DFT results

## Al3As2Sb in Cm
SevenNet-0 (machine-learned potential) results
elastic Debye temperature: 291.0 K

## Ga3B2P5 in R3m, no. 160
PET-OMAD-S (machine-learned potential) results
elastic Debye temperature: 510.1 K

## CdSi4 in Fmmm
PET-MAD-S 1.6 (machine-learned potential) results
elastic Debye temperature: 280.1 K

## GaAs in P63/mmc
PET-OMAD-S (machine-learned potential) results
elastic Debye temperature: 170.9 K
experimental value: GaAs (zinc blende, F-43m): Debye temperature = 348 K (from elastic constants)

## cubic perovskite PbTiO3, starting symmetry: Pmmm
PBE+U results
elastic Debye temperature: 494.6 K
experimental value: PbTiO3 (P4mm): Debye temperature = 337 K (polycrystal, calorimetric, specific heat)

## Ga3AsSb2 in Imm2
PET-MAD-S 1.6 (machine-learned potential) results
elastic Debye temperature: 273.4 K

## monoclinic ZnWO4
rVV10 results
elastic Debye temperature: 376.2 K

## SrH2 in Pnma, no. 62, constrained to the BaH2 lattice
PBEsol results
elastic Debye temperature: 286.1 K

## Sc2GaAlN4 in R3m
PBE results
elastic Debye temperature: 774.8 K

## Ga3AlSb2As2 in Cm, no. 8
SevenNet-0 (machine-learned potential) results
elastic Debye temperature: 219.8 K

## LiInO2 in R-3m, no. 166
PBEsol results
elastic Debye temperature: 429.9 K

## IrCoAl2 in P4/mmm, no. 123
LDA results
elastic Debye temperature: 504.6 K

## Al3Ga3P2As4 in Cm, no. 8
GFN1-xTB (tight binding) results
elastic Debye temperature: 333.4 K

## SiGe in Imm2
PET-OMAD-S (machine-learned potential) results
elastic Debye temperature: 366.4 K

## bcc Fe in Im-3m, no. 229
PBE results
elastic Debye temperature: 467.2 K
experimental value: Debye temperature = 467 K (α, bcc)

## face-centered cubic Co
PBE results
elastic Debye temperature: 502.1 K
experimental value: Debye temperature = 410 K (cubic)

## Ca2ScTaO6 in Pmm2, no. 25
PBE results
elastic Debye temperature: 436.5 K

## Ga5AlAs6 in Cm, no. 8
GFN1-xTB (tight binding) results
elastic Debye temperature: 284.6 K

## C4Si in R-3m, no. 166
PBEsol results
elastic Debye temperature: 1500 K

## InGaAlAs3 in Pmm2
PET-OMat-S (machine-learned potential) results
elastic Debye temperature: 294.2 K

## NaBr in P63/mmc, no. 194, relaxed from P-62m
PET-MAD-S 1.6 (machine-learned potential) results
elastic Debye temperature: 195.7 K
experimental value: NaBr (Fm-3m): Debye temperature = 225 K (from elastic constants at 4.2 K)

## HfTe2 in Pa-3
optB88-vdW results
elastic Debye temperature: 195.5 K

## TiSiC2 in P63mc
PBE results
elastic Debye temperature: 688.0 K

## ordered Sc0.6In0.4N in R-3m, no. 166
PBE results
elastic Debye temperature: 614.2 K